crystal; space group; case; experiment; method; remark; result
pyrite-type MgTe₂; -; (111) slab, t_film = 4.1 Å; -; CHGNet 0.3.0 (machine-learned potential); -; surface energy σ 0.32 J m-2
ordered Zn₀.₆Cd₀.₄S₀.₆Se₀.₄; Cm; -; -; PET-OMat-S (machine-learned potential); -; heat of formation -0.71 eV per atom
ordered Ti₀.₅Zr₀.₅Ge₀.₅Si₁.₅; C222; -; -; PET-MAD-S 1.6 (machine-learned potential); -; heat of formation -0.47 eV per atom
ordered In₀.₆Ga₀.₄P₀.₈As₀.₂; Imm2; -; -; DFT (PBEsol); -; heat of formation -0.25 eV per atom
Cd₃SeTe₂; Imm2; (010) slab, t_film = 6.7 Å; -; LAK; -; calculated minimum vertical band gap 1.863 eV
AgAu₂; Immm; (010) slab, t_film = 4.1 Å; -; WC; -; work function φ 5.09 eV
Cs₂PdI₆; I4/mmm; (100) slab, t_film = 9.2 Å; -; HSE06@PBE; -; E_vac − E_VBM 6.55 eV
TiTaSi₄; F222; -; -; r2SCAN meta-GGA; -; near-Fermi-level density of states (DOS, window half-width ≈ 0.4 eV) 0.258 states/eV per atom
ordered Sn₀.₃₇₅Ge₀.₆₂₅; Amm2; V_Ge[0] defect (site 3 of 4), supercell of 32 atoms, under germanium-rich conditions; -; MACE-MPA-0 (machine-learned potential); -; ΔE_f 0.88 eV
TiMo₃S₄Se₄; Pmm2; Mo_Se[0] defect (next to 2 Mo and 1 Ti), relative to the pure elements, supercell of 24 atoms; -; SevenNet-l3i5 (machine-learned potential); doubtful: it includes the strain energy of another functional's geometry; ΔE_f 3.00 eV
Pb8Se5S3; -; sheet; -; revTPSS; -; EA 2.96 eV
LiNbO3-type LiTaO₃; -; (112̄0) slab, t_film = 5.1 Å; -; vdW-DF-C09; -; EA 2.45 eV
chalcopyrite CdSiAs₂; -; (110) slab, t_film = 4.2 Å; -; r2SCAN meta-GGA; -; E_vac − E_VBM 5.61 eV
HfTa2C3; I4/mmm; Mo substituting for Hf, 1 in 5; -; revTPSS; doubtful: it includes the strain energy of another functional's geometry; substitution energy 2.22 eV
HfTi2NbN4; P-1; neutral Ti-on-Nb antisite, 32-atom cell; -; DFT (PBEsol); -; near-Fermi-level density of states (DOS, window half-width ≈ 0.4 eV) 0.398 states/eV per atom
ordered W₀.₅Mo₀.₅TeS; P3m1; -; -; LAK; doubtful: it includes the strain energy of another functional's geometry; excess enthalpy over a mechanical mixture of P6̄m2 WMoTe₄ and P6̄m2 WMoS₄ 62.53 meV per atom
Mn2GaSi; Pmn21; (100) surface, 3.8 Å film; -; DFT (PBE); doubtful; "near-Fermi-level density of states (DOS, window half-width ≈ 0.2 eV) 0.832 states/eV per atom; spin polarization around the Fermi energy -28.72 %"
NiCu₂; -; slab cut parallel to the (111) plane, ca. 13 Å thick, outermost copper exchanged for platinum; -; DFT (PBE); -; magnetization M 0.19 μ_B/atom
Li₄Nb₃Mn₃Te₂O₁₆; Cm; -; -; DFT (PBE); not the ground state; maximum site-projected spin moment 3.978 μ_B
TiNiGeV; Pmn21; (100) surface, 4.2 Å film; -; DFT (PBEsol); -; "mean nearest-neighbour distance 2.380 Å; distance between the top and bottom atomic planes of the slab 2.671 Å; shortest interatomic contact 2.246 Å"
γ-TiAl; P4/mmm; -; formation enthalpy -72.7 kJ/mol, or -0.377 eV per atom; AM05; doubtful: it includes the strain energy of another functional's geometry; heat of formation -0.41 eV per atom
CaFe₂PAs; I4mm; (100) slab, t_film = 5.8 Å; -; DFT (PBEsol); doubtful; near-Fermi-level density of states (DOS, window half-width ≈ 0.2 eV) 0.946 states/eV per atom
ordered In₀.₂Ga₀.₈N; R3m; V_Ga[0] defect (site 4 of 4), 30 atoms per supercell; In0.2Ga0.8N (alloy, P63mc): band gap 2.4 eV (film, 298 K, n-type, corrected for Fermi energy using interpolated electron mass, resonant Raman scattering); RPBE; -; "calculated max. energy gap near E_F 0.207 eV; calculated energy of the lowest unoccupied state relative to the highest occupied state 0.090 eV"
ordered Hf₀.₂₅Zr₀.₅Ti₀.₂₅N; P2/m; W_Zr defect (site 2 of 2), 1/8 substitution; -; DFT (PBEsol); -; near-Fermi-level density of states (DOS, window half-width ≈ 0.4 eV) 0.354 states/eV per atom
GaAlO3; Cm; Cd substituting for Ga (4-fold site), 1 in 6; -; SevenNet-l3i5 (machine-learned potential); -; substitution energy 4.55 eV
α-quartz BeF₂; P3₁21; O_F defect, x_O = 5.56%; -; DFT (PBEsol); -; "net spin magnetisation per cell 1 μ_B; maximum site-projected spin moment 0.652 μ_B"
SnAu₂Ag₄In₅; Cm; -; -; r2SCAN meta-GGA; doubtful: the cell and its end members may not have kept one structure; excess enthalpy over a mechanical mixture of Cm Au₃Ag₄In₅ and Cm Sn₃Ag₄In₅ 31.83 meV per atom
Bi₂InSbTe₃Se₃; Cm; atomically thin sheet, 1-layer-thick film; -; HSE06@PBE; -; calculated minimum vertical band gap 1.550 eV
NaBiSe2; Fd-3m; (001) surface, 12.1 Å film; -; DFT-LDA; -; E_vac − E_VBM 5.16 eV
Ni₃Al₄; R3̄m; -; -; PET-OMat-S (machine-learned potential); -; heat of formation -0.23 eV per atom
MnAl12; Im-3; -; -; WC; -; near-Fermi-level density of states (DOS, window half-width ≈ 0.4 eV) 0.293 states/eV per atom
Sc4InAlGa2N8; P2/m; -; -; PET-OMAD-S (machine-learned potential); -; K_0 180 GPa